Calculated properties

formula & symmetry & theory & volume [Å³ per atom] & measured \\
\hline
Mg3PbS & Pm-3m, cubic & r2SCAN+rVV10 & 22.4 & - \\
Ga2Sb2Te5 & P3m1, trigonal & r2SCAN+rVV10 & 31.9 & - \\
Na4HfMo4O16 & I41/a & DFT-r2SCAN & 14.1 & - \\
Mg7Pt2C & I4/mmm & DFT-r2SCAN & 17.4 & - \\
LaBe2Si2 & I4/mmm, tetragonal & r2SCAN+rVV10 & 16.0 & - \\
CaY3Pd4 & Im-3m, cubic & DFT-r2SCAN & 21.4 & - \\
TiO2-II & Pbcn & r2SCAN+rVV10 & 10.2 & TiO2 (P42/mnm): volume 10.41 Å³/atom (diffraction) \\
BaHBO2 & P2_1/c, monoclinic & DFT-r2SCAN & 14.1 & - \\
Ag2HgI4 (silver mercuric iodide) & I-42m, tetragonal & DFT-r2SCAN & 38.5 & Ag2HgI4 (I-4): volume 36.01 Å³/atom (diffraction) \\
PdBe4Zn & P6_3mc, hexagonal & DFT-r2SCAN & 9.7 & - \\
MgSc2S4 (magnesium scandium sulfide) & C2/m, monoclinic & r2SCAN+rVV10 & 20.1 & MgSc2S4 (Fd-3m): volume 21.43 Å³/atom (diffraction) \\
LiSr2MnH6 & P-3m1, trigonal & r2SCAN+rVV10 & 10.9 & - \\